First-principles data

Co4Pt5(301) (I4/mmm) | RPBE | RPBE-calculated hydrogen adsorption energy ΔE_H*: -0.35 eV | adsorption energy of OH calculated with the RPBE functional: -0.20 eV | ΔE_H* − ΔE_OH* from RPBE: -0.15 eV
hexagonal CdS | HSE06 | theoretical bandgap: 2.2 eV [observed: band gap = 2.42 eV]
Ce2ZrO6 (P-3m1) | the study of doping limits (r2SCAN, against HSE06's band edges) | p-type doping limit above the VBM: 2.61 eV
Bi2GeTe4 (R3m) | r2SCAN+rVV10 | density ρ: 7.28 g/cm^3 | E_compound − E_competing phases: 33 meV atom⁻¹ | E_coh: 2.92 eV per atom [observed: Bi2GeTe4 (hexagonal, R-3m): density = 7.54 g/cm³ (experimental density)]
SmRh2Zn3(10-10) (P6/mmm) | RPA, on RPBE's structures | RPA adsorption energy of O: -2.53 eV
RuPS (P21/c) | r2SCAN | density ρ: 5.97 g/cm^3 | E_compound − E_competing phases: -80 meV atom⁻¹ | E_coh: 4.99 eV per atom [observed: density = 6.04 g/cm³ (arsenopyrite type, 298 K, X-ray density)]
RbNaCdO2 (C2/c) | r2SCAN+rVV10 | magnetization M: 0.0 Bohr magnetons per atom
Ca6HfO8 (Fm-3m) | HSE06 | heat of formation: -3.2 eV per atom
Ag2Au5 (C2/c) | r2SCAN | heat of formation: -0.1 eV per atom
PrPaO4 (I41/amd) | HSE06 (remark: 4f levels left out) | theoretical smallest valence-to-conduction band separation at the same k-point: 4.57 eV | theoretical Eg^SOC: 4.25 eV
Sr2HfO4 (P42/ncm) | HSE06 | theoretical smallest valence-to-conduction band separation at the same k-point: 5.49 eV | theoretical Eg^SOC: 5.41 eV
Th4GeAs3 (Pm-3m) | r2SCAN | heat of formation: -1.4 eV per atom
Nd3Zn4Si4 (Immm), nitrogen at an interstitial site | revTPSS (remark: 4f moments left out) | change in total magnetic moment of the cell on adding one N atom: 0.00 μ_B
In2Te (P-3m1) | r2SCAN+rVV10 | lowest E_f (antisite pair): 0.71 eV
Cd4GeSe6(201) (Cc) | r2SCAN+rVV10 | surface energy: 0.5 J m⁻²
Cd8Zn23FeTe32 (P-42m) | r2SCAN+rVV10 (remark: the magnetic order is undecided) | magnetization M: 0.0 Bohr magnetons per atom
Sc2In4O9 (P-3c1) | r2SCAN+U | density ρ: 6.18 g/cm^3 | E_compound − E_competing phases: 41 meV atom⁻¹
Ta2N (P-31m), (10-11) surface | r2SCAN | surface energy: 2.9 J m⁻²
Pr3Ag4Sn4 (Immm) | r2SCAN | K0: 76 GPa
PbSi4Te4Se(0001) (R3m) | r2SCAN+rVV10 (remark: may be polar) | surface energy: 0.3 J m⁻²
Zr3TlS (Cmcm), (130) surface | r2SCAN | surface energy: 1.1 J m⁻²
ThFe4Co(30-31) (P-6m2) | r2SCAN | surface energy: 2.0 J m⁻²
Hf6BeSb2 (P-62m) | r2SCAN+rVV10 | density ρ: 12.11 g/cm^3 | E_compound − E_competing phases: -78 meV atom⁻¹ | E_coh: 6.03 eV per atom | density of states at the Fermi level: 0.35 per eV per atom
La3IrSn(101) (Pnma) | r2SCAN | workfunction: 2.5 eV